Formula; Symmetry; Theory; Result; expt.
As2SO6; C2/c; RS-DDH; calculated minimum direct band gap 6.444 eV; -
BaAg5; P6/mmm; PET-OMat-S (machine-learned potential); volume 23.5 A^3/atom; volume 21.94 Å³/atom (diffraction)
BeMg4Se3Te2; Imm2; r²SCAN; low-frequency dielectric constant 8.0; -
CsSbSTe; R3m; LDA; electron effective mass m* 0.15 m0; -